crystal & space group & system & functional & remark & result & observed \\
\hline
tantalum niobium carbide (Ta$_3$NbC$_4$) & Pm$\bar{3}$m, #221 & - & DFT (LDA) & - & density of states at the Fermi level 0.352 states/eV per atom & - \\
praseodymium iron germanide (PrFe$_5$Ge) & P6$_3$/mmc, #194 & - & DFT-PBE & - & volume 15 Å³/atom & - \\
Ga$_2$AlP$_2$As & P3m1, #156 & -2.4% biaxial strain in the (0001) plane & DFT-PBE & - & hole mass (harmonic mean over directions) 0.227 m_e; energy relative to the unstrained cell 13.99 meV/atom; mean in-plane stress, positive in tension -4.459 GPa & - \\
W$_3$MoS$_3$Se$_5$ & P3m1, #156 & -3.6% biaxial strain in the (0001) plane & HSE06@PBE & - & computed smallest direct gap 1.606 eV & - \\
zirconium tungsten molybdenum sulfide (Zr$_2$WMoS$_8$) & P3m1, #156 & at 3 GPa & GFN1-xTB (tight binding) & doubtful: it relaxed to a cell whose proportions differ from the given one's by over 8% & computed band gap 0.1 eV & - \\
scandium indium aluminum nitride (Sc$_2$InAlN$_4$) & Cmmm, #65 & - & DFT-PBE & - & density 5.341 g/cm³; mean distance to the nearest neighbour 2.184 Å; lattice constant a 6.329 Å; lattice constant b 8.995 Å; lattice constant c 3.143 Å; mean distance from the Al site to its 6 nearest neighbours 2.134 Å & - \\
tantalum niobium nitride (TaNb$_5$N$_6$) & Pmm2, #25 & +2% uniaxial strain along [100] & MACE-MPA-0 (machine-learned potential) & - & energy relative to the unstrained cell 6.764 meV/atom; uniaxial stress, positive in tension 9.849 GPa & - \\
barium zirconium tin oxide (Ba$_3$ZrSn$_2$O$_9$) & P4/mmm, #123 & -0.5% uniaxial strain along [001] & DFT-PBEsol & - & lattice constant a 4.167 Å; lattice constant c 12.35 Å; density 6.850 g/cm³; mean distance to the nearest neighbour 2.237 Å; shortest distance from Sn to its first shell of neighbours 2.044 Å; longest distance from Sn to its first shell of neighbours 2.084 Å & - \\
yttrium ruthenium phosphide (YRu$_2$P$_2$) & I4/mmm, #139 & -1% uniaxial strain along [001] & DFT-PBEsol & - & volume 15 Å³/atom & - \\
hafnium tantalum telluride (HfTaTe$_4$) & - & isolated sheet, +2% biaxial strain in its plane & DFT (LDA) & - & density of states within about 0.2 eV of the Fermi level 0.522 states/eV per atom & - \\
chromium oxide (CrO$_3$) & Ama2, #40 & - & PBE+D3(BJ) & - & volume 15 Å³/atom & volume = 14.71 Å³/atom (diffraction) \\
cadmium copper zinc telluride (CdCuZnTe$_3$) & Imm2, #44 & - & DFT-PBE & - & density of states within about 0.2 eV of the Fermi level 0.498 states/eV per atom & - \\